We ran HSE on tetragonal Ge1 N4 Si1 Zn2 (space group I4̄2m) and found that its theoretical least direct gap is 3.29 eV and its theoretical band gap with spin-orbit coupling is 3.22 eV.

When trigonal C₆H₁₈Cl₂MnN₁₈O₄ (space group P3) is calculated with HSE, the theoretical least direct gap is 5.28 eV.

We ran r2SCAN+rVV10 on triclinic C₁₂H₂₀OS₄ (space group P1̄) and found that its theoretical least direct gap is 2.95 eV.

When ZrTiO4 (space group Cmmm) is calculated with HSE, the theoretical least direct gap is 3.88 eV and the theoretical band gap with spin-orbit coupling is 3.68 eV. In experiments on ZrTiO4 (alloy, Pbcn), the band gap is 3.65 eV (diffuse reflectance at room temperature).

When orthorhombic Ba2 Sr1 Te3 (space group Immm) is calculated with r2SCAN+rVV10, the theoretical least direct gap is 2.35 eV and the theoretical band gap with spin-orbit coupling is 1.68 eV.

When triclinic C₁₆H₁₀F₁₀KNO (space group P1̄) is calculated with r2SCAN+rVV10, the theoretical least direct gap is 2.68 eV.

We ran r²SCAN on triclinic As2 O13 V4 (space group P1) and found that its theoretical least direct gap is 0.83 eV.

When monoclinic Se2 Sr1 (space group C2/c) is calculated with HSE, the theoretical least direct gap is 1.49 eV and the theoretical band gap with spin-orbit coupling is 1.41 eV.

When SrCoIO6 (space group P312) is calculated with HSE, the theoretical least direct gap is 4.35 eV, the theoretical band gap with spin-orbit coupling is 4.15 eV and the theoretical least direct gap with spin-orbit coupling is 4.30 eV.

When triclinic C₈H₇Br₃N₂O₃ (space group P1̄) is calculated with r2SCAN+rVV10, the theoretical least direct gap is 3.32 eV.

When triclinic C₄H₂Cl₂O₃ (space group P1̄) is calculated with HSE, the theoretical least direct gap is 4.67 eV and the theoretical band gap with spin-orbit coupling is 4.65 eV.

When tetragonal Al1 O6 Ta1 Ti1 (space group P4₂nm) is calculated with HSE, the theoretical least direct gap is 3.67 eV, the theoretical band gap with spin-orbit coupling is 3.67 eV and the theoretical least direct gap with spin-orbit coupling is 3.67 eV.

We ran HSE on orthorhombic Cr2 I1 O8 Pa1 (space group Cmmm) and found that its theoretical least direct gap is 3.02 eV and its theoretical band gap with spin-orbit coupling is 2.53 eV.

When tetragonal La2 N2 Se2 Zr1 (space group I4/mmm) is calculated with HSE, the theoretical least direct gap is 1.56 eV and the theoretical band gap with spin-orbit coupling is 1.49 eV.

When C16H15N3O5 (space group P-1) is calculated with r2SCAN+rVV10, the theoretical least direct gap is 1.77 eV.

When monoclinic Cd1 P1 S4 Tl1 (space group P2₁/m) is calculated with HSE, the theoretical least direct gap is 2.23 eV, the theoretical band gap with spin-orbit coupling is 2.14 eV and the theoretical least direct gap with spin-orbit coupling is 2.16 eV.